First-principles data

At the r²SCAN level, GeS<sub>4</sub>Si (space group Pc) (2/2 superlattice) shows a formation energy of -0.58 eV per atom.
At the GGA-PBEsol level, AgAuLi<sub>2</sub>P<sub>4</sub> (space group P1) (1/1 superlattice) shows an average volume per atom of 17.1 Å^3/atom.
According to BLYP, Ba2Co3Rh3Pb4 (space group P6/mmm) (1 + 1 superlattice) (remark: doubtful) has a magnetic moment per atom of 0.00 μB per atom.
At the r²SCAN level, Hg2SnGeP4 (space group I-4) shows an average volume per atom of 23.9 Å^3/atom.
At the SevenNet-l3i5 (machine-learned potential) level, Ni<sub>2</sub>Si<sub>2</sub>Zr (space group I4/mmm) shows a formation energy of -0.83 eV per atom.
According to r²SCAN, AlGaGd (space group P6/mmm) (1/1 superlattice) has a magnetic moment per atom of 2.41 μB per atom.
According to r²SCAN+rVV10, LaNNiSi (space group P4/nmm) has a DOS near E<sub>F</sub> (about ±0.4 eV) of 0.431 states/eV per atom.
According to HSE, Ir3Co (space group I4/mmm) has a theoretical band-gap energy of 0.00 eV.
According to PBEsol+D3(BJ), GaKOS (space group Pmm2) has an average volume per atom of 20.0 Å^3/atom.
At the r²SCAN level, Cs2BaSrSb2 (space group Pmma) (2 + 2 superlattice) shows a formation energy of -0.99 eV per atom.
At the r²SCAN-L level, tetragonal LaC2 (space group I4/mmm) shows a DOS near E<sub>F</sub> (about ±0.4 eV) of 0.344 states/eV per atom.
At the r²SCAN+SOC level, AuBa<sub>4</sub>Pt<sub>2</sub>Zn (space group P-6m2) (remark: doubtful: it includes the strain energy of another functional's geometry) shows a formation energy of -0.63 eV per atom.
At the r²SCAN level, Al<sub>2</sub>Ca<sub>2</sub>Ga<sub>2</sub>GeSn (space group Cmmm) (1/1 superlattice) shows a mean nearest-neighbour (NN) distance of aluminum for a coordination number of 12 of 3.100 angstrom.
According to r²SCAN, AgAuPdSe (space group Amm2) (1/1 superlattice) has a density of 10.99 g cm⁻³, a ⟨d<sub>NN</sub>⟩ of 2.554 angstrom, a lattice parameter a of 5.958 angstrom, a cell length b of 8.926 angstrom, a lattice parameter c of 5.571 angstrom and a mean nearest-neighbour (NN) distance of silver for a coordination number of 13 of 3.106 angstrom.
At the r²SCAN level, Heusler Co<sub>2</sub>SiTi shows a formation energy of -0.71 eV per atom. In experiments on it, the formation enthalpy is -245.6 kJ/mol (powder, 298 K, high-temperature direct synthesis calorimetry).
At the GGA-PBEsol level, Al<sub>2</sub>CoNi<sub>3</sub> (space group Cm) shows a formation energy of -0.34 eV per atom.
According to PET-OMat-S (machine-learned potential), SnZr<sub>3</sub> (space group P6<sub>3</sub>/mmc) has an average volume per atom of 22.3 Å^3/atom. In experiments on SnZr3 (Pm-3n), the volume is 22.31 Å³/atom (diffraction).
According to GGA-PBEsol, As<sub>2</sub>Ga<sub>3</sub>InNP (space group Pm) (2/2 superlattice) has an average volume per atom of 19.9 Å^3/atom.
At the OFR2 level, GaRhZn<sub>2</sub> (space group P2<sub>1</sub>/m) shows a DOS near E<sub>F</sub> (about ±0.4 eV) of 0.345 states/eV per atom.
According to GGA-PBEsol, 1T-LiTiS2 (space group P-3m1) has a DOS near E<sub>F</sub> (about ±0.4 eV) of 0.456 states/eV per atom.
At the r²SCAN level, Co<sub>2</sub>SiY (space group Cmcm) shows an average volume per atom of 15.2 Å^3/atom.
At the r²SCAN level, LaSCl (space group P4/nmm) shows an average volume per atom of 23.9 Å^3/atom. Experimentally, LaSCl (Pbcm) has a volume of 28.01 Å³/atom (diffraction).
According to HSEsol, Sc4Mn4Si3Ge (space group Pm) has a DOS near E<sub>F</sub> (about ±0.4 eV) of 0.423 states/eV per atom, a spin polarization near E<sub>F</sub> of -48.75 % and a largest single-site spin moment (m<sub>max</sub>) of 4.049 Bohr magnetons.
According to MS-PBEl, Al<sub>6</sub>NbTa (space group P4/nmm) (2/2 superlattice) has a DOS near E<sub>F</sub> (about ±0.4 eV) of 0.162 states/eV per atom.